DFT results

DFT-PBEsol predicts that the Ti-W-Mn-Co compound Ti2W4MnCo in P-4m2, No. 115 (1 + 1 superlattice) has a net moment of 0.09 μB per atom.
OFR2 gives the Mn-Fe-Pt-Ni compound MnFePt2Ni4 in P-4m2, No. 115 (1 + 1 superlattice) a net moment of 1.25 μB per atom.
HISS predicts that L10 NiFe in P4/mmm has a net moment of 1.88 μB per atom. Measurements on Fe0.5Ni0.5 (alloy, Fm-3m) find a saturation moment per atom of 1.56 μB (single crystal, 300 K, disordered, volume magnetization).
DFT-PBEsol gives LaYMnRh2 in Pmmn (2 + 2 superlattice) a net moment of 0.73 μB per atom.
hybrid DFT (HSE06) gives K2TiCl5 (potassium titanium chloride) in P4/mmm, No. 123 a net moment of 0.12 μB per atom.
DFT (r2SCAN) predicts that the Pt-Co-Ni-Al compound Pt2CoNi2Al3 in R3m, No. 160 has a net moment of 0.23 μB per atom.
DFT-PBEsol gives Eu2HFCl2 in P2_1/m, No. 11 (2 + 2 superlattice) a net moment of 2.33 μB per atom.
DFT (r2SCAN) predicts that the Hf-V-Mo compound Hf8VMo in P2/m, No. 10 (1 + 1 superlattice) has a net moment of 0.21 μB per atom.
hybrid DFT (HSE06) gives SrCaVO3 (strontium calcium vanadium oxide) in P2/c, No. 13 (2 + 2 superlattice) (remark: not the ground state) a net moment of 0.50 μB per atom.
DFT-PBEsol gives CrFePt6 in Pmma (2 + 2 superlattice) a net moment of 0.90 μB per atom.
r2SCAN+SOC predicts that the Eu-Ir-Pt compound Eu2Ir3Pt in R-3m, No. 166 has a net moment of 2.15 μB per atom.
BEEF-vdW gives NaCuMnSe2 (sodium copper manganese selenide) in P3m1, No. 156 a net moment of 1.00 μB per atom.
DFT (LDA) predicts that MnCo2Ge (manganese cobalt germanide) in Fm-3m, No. 225 has a net moment of 1.25 μB per atom. Experimentally, it has a saturation moment per atom of 1.27 μB (low temperature compared to Tc, SQUID magnetometry).
mBEEF predicts that Heusler Co2MnSi has a net moment of 1.25 μB per atom. When it is measured, the saturation moment per atom is 1.27 μB (ground state).
PBEsol+SOC gives the Ti-Ag compound TiAg in Pmma, No. 51 (remark: doubtful: the result may owe much to the strain of another method's geometry) a net moment of 0.54 μB per atom.
TM gives L10 NiCo (1 + 1 superlattice) a net moment of 1.21 μB per atom. As measured, Co0.5Ni0.5 (alloy, fcc, Fm-3m) has a saturation moment per atom of 1.173 μB (298 K).
HISS predicts that GaInZnCu4Mn in P4/mmm, No. 123 (1 + 1 superlattice) has a net moment of 0.54 μB per atom.
AM05 predicts that the Mn-Rh-Zn compound MnRhZn2 in P4/mmm, No. 123 has a net moment of 0.98 μB per atom.
SOGGA gives the Pt-Rh-Co compound PtRhCo8 in P2_1/m, No. 11 (2 + 2 superlattice) a net moment of 1.45 μB per atom.
HISS gives the Fe-Re-Au-Ga compound FeReAu2Ga4 in P2/m, No. 10 (2 + 2 superlattice) a net moment of 0.31 μB per atom.
DFT-PBEsol gives GaAlCo2Rh2Mn2 in P-4m2, No. 115 (1 + 1 superlattice) a net moment of 1.01 μB per atom.
OFR2 gives Ba2FeRuO6 (barium iron ruthenium oxide) in Fm-3m, No. 225 a net moment of 0.73 μB per atom.
DFT-PBEsol predicts that the Mn-Cu-Ni compound Mn2Cu5Ni5 in Pmc2_1, No. 26 (2 + 2 superlattice) has a net moment of 0.71 μB per atom.
TPSS predicts that inverse Heusler AlNiFe2 has a net moment of 1.20 μB per atom. Measurements on it find a saturation moment per atom of 1.115 μB (inverse Heusler, Hg2CuTi type, SQUID magnetometry).
DFT-PBEsol predicts that the Sc-Co-Zn-Ga compound Sc4CoZnGa2 in R-3m, No. 166 has a net moment of 0.07 μB per atom.
r2SCAN+SOC gives MnCoFe2Al8 in P4/mmm (1 + 1 superlattice) a net moment of 0.23 μB per atom.
DFT-PBEsol predicts that Mn2Al4GaGe (manganese aluminum gallium germanide) in P-6m2, No. 187 (1 + 1 superlattice) has a net moment of 0.12 μB per atom.
WC gives CeSeBr in P4/nmm, No. 129 a net moment of 0.33 μB per atom.
rev-vdW-DF2 gives ZrVTe4 in P-3m1 (2 + 2 superlattice) a net moment of 0.20 μB per atom.
MS-PBEl gives GdScCu4 in Pmma (1 + 1 superlattice) a net moment of 1.23 μB per atom.
DFT-PBEsol predicts that the V-Fe-Ni-Pt compound VFe2NiPt in P2/c, No. 13 (2 + 2 superlattice) (remark: doubtful) has a net moment of 0.88 μB per atom.
hybrid DFT (HSE06) predicts that the Gd-Cu compound GdCu2 in Imma, No. 74 has a net moment of 2.49 μB per atom.